Task: estimate the rVV10 result for C40 vanadium disilicide (P6$_4$22).
Answer: magnetic moment per atom 0.00 Bohr magnetons per atom

When NiB (Cmcm) is measured, the volume is 8.02 Å³/atom (diffraction).
Q: What does r2SCAN+rVV10 give for NiB (Cmcm)?
A: The volume is 7.8 Å³ per atom.

Experimentally, CaWO4 (I41/a) has a = 5.25, c = 11.39 Å (scheelite).
Task: estimate the PBE+U result for scheelite calcium tungstate.
Answer: lattice parameter along the a axis 5.309 Å and c 11.503 Å

Experiment gives Bi2Hg3S2Cl8 (C2/m) a volume of 26.40 Å³/atom (293 K, diffraction).
Task: estimate the RPBE result for Bi$_2$Hg$_3$S$_2$Cl$_8$ (C2/m) (remark: it relaxed far from the starting structure).
Answer: volume 35.1 Å³ per atom